formula	symmetry	system	functional	remark	result	observed
PtAu	P4/nmm	-	LDA	-	V/N 15.8 Å³/atom	-
BaRhO2	Cmcm	-	HSE06	-	DOS near E<sub>F</sub> (about ±0.2 eV) 0.362 states/eV per atom	-
MoSiGe	P3<sub>2</sub>12	at 6 GPa	r2SCAN	without LO-TO splitting	maximum zone-center phonon frequency (no LO-TO splitting) 371 1/cm	-
PbSe<sub>2</sub>	I4/mcm	-0.75% uniaxial strain along [100]	optB88-vdW	-	E<sub>strain</sub> 0.114 meV/atom; uniaxial stress σ (positive in tension) -0.159 GPa	-
Nb	Im-3m	-	r2SCAN	-	V/N 18.0 Å³/atom	volume = 18.07 Å³/atom (diffraction)
Sn3Si2Ge2C3	Cm	-	HSE06	-	formation energy from the elements 0.52 eV per atom	-
Ga3AlPAs3	Pmm2	+1.5% biaxial strain in the (001) plane	r2SCAN+D4	without LO-TO splitting	maximum zone-center phonon frequency (no LO-TO splitting) 416 1/cm	-
MgSiO3 post-perovskite	Cmcm	-	MACE-MPA-0+D3(BJ) (machine-learned potential)	-	V/N 8.2 Å³/atom	MgSiO3 (Pbca): volume = 10.41 Å³/atom (diffraction)
Rb<sub>2</sub>Ra<sub>2</sub>S<sub>3</sub>	C2/m	-	PBEsol	-	static k value 7.9	-
Th<sub>3</sub>Te<sub>3</sub>H<sub>3</sub>IBr<sub>2</sub>	Cm	-	r2SCAN+D3(BJ)	doubtful	directional harmonic mean hole mass ⟨1/m<sub>h</sub>*⟩⁻¹ 0.916 m0	-
Ba2ZnTe2F2	P-4m2	+1.12% shear strain between [001] and [100]	HISS	-	calculated bandgap 2.70 eV	-
Au<sub>5</sub>InAl<sub>4</sub>	P4/mmm	-	r2SCAN+SOC	-	DOS near E<sub>F</sub> (about ±0.2 eV) 0.303 states/eV per atom	-
L12 VRh<sub>3</sub>	-	-	r2SCAN	-	resistivity ρ at 300 K 10.4 micro-ohm cm	-
BaCaAg<sub>2</sub>AsP	C2/m	-	HSE06	-	calculated bandgap 0.63 eV	-
CdPb<sub>3</sub>S<sub>4</sub>	Pm-3m	-	PBEsol	-	incompressibility 63 GPa	-
NaBaAs	P6<sub>3</sub>/mmc	-	PBEsol	-	C<sub>44</sub> 17.73 GPa; Hill-averaged Poisson ratio 0.396	-